First-principles data

At the PET-OMAD-S (machine-learned potential) level, TaZrB4 in P6/mmm shows a heat of formation of -0.9 eV/atom.
At the DFT (r2SCAN) level, Nb₂MoO₈ in P1 (+1.6% biaxial strain in the (001) plane) shows a distance from oxygen to the furthest atom in its first coordination sphere of 2.152 angstrom and an εzz (z normal to the (001) plane) of -1.109 %.
According to hybrid DFT (HSE06), PbCd₂ZnSe₄ in Pm (remark: without LO-TO splitting) has a maximum zone-center phonon frequency (no LO-TO splitting) of 208 cm-1.
According to HSE06+BSE, Zn₄SiGeO₈ in F4̄3m has a RI at 589 nm (incl. excitons) of 1.952.
According to GFN1-xTB (tight binding), 4H-Ge (-0.8% uniaxial strain along [11-20]) (remark: without LO-TO splitting) has a maximum zone-center phonon frequency (no LO-TO splitting) of 231 cm-1. In experiments on unstrained Ge (Fd-3m), the highest zone-centre phonon is 301 cm⁻¹ (Raman spectroscopy).
According to MS2, MgTl₂ZnF₆ in Fm3̄m has a volume per atom of 14 Å3/atom.
According to BEEF-vdW, CS₁₄ in R3̄m (at 3 GPa) has a volume per atom of 24 Å3/atom. Experimentally, CS14 (R-3m) at ambient pressure has a volume of 25.30 Å³/atom (diffraction).
At the MACE-MPA-0+D3(BJ) (machine-learned potential) level, bcc SF6 in Im-3m (at 4 GPa) shows a lowest zone-centre optic mode frequency (negative when imaginary) of -56.32 cm-1.
According to HISS, SrCdAl4 in Cmmm has a density of electronic states g(E) within roughly 0.4 eV on either side of the Fermi level of 0.343 states/eV per atom.
At the DFT (r2SCAN) level, CsCaCO₃F in P6̄m2 (on the lattice of CsPbCO3F) shows a mean nearest-neighbor separation of 1.891 angstrom and an average nearest-neighbor distance at the 8-coordinate Ca site of 2.664 angstrom.
At the vdW-DF3-opt1 level, ReSSe in F-43m shows a heat of formation of -0.6 eV/atom.
At the SevenNet-0 (machine-learned potential) level, MgHgZn₂Te₄ in I4̄2m shows a K0 of 39 GPa.
According to DFT (r2SCAN), HfTaN2 in I41/amd has a calculated E_gap of 0.0 eV.
At the hybrid DFT (HSE06) level, NaLaOsH₆ in F4̄3m (remark: without LO-TO splitting) shows a maximum zone-center phonon frequency (no LO-TO splitting) of 1956 cm-1.
At the hybrid DFT (HSE06) level, CdB₂GeO₆ in R3̄ (on the lattice of MgB2GeO6) shows a calculated E_gap of 6.5 eV.
According to HISS, ScInZr₂O₄ in Cmmm has a calculated E_gap of 0.0 eV.